D022 VNi3 (I4/mmm), at 4.5 GPa by MEAM (force field) -> mean atomic volume 11.7 Å³ per atom; vs expt.: VNi3 (I4/mmm) at ambient pressure: volume 11.14 Å³/atom (diffraction)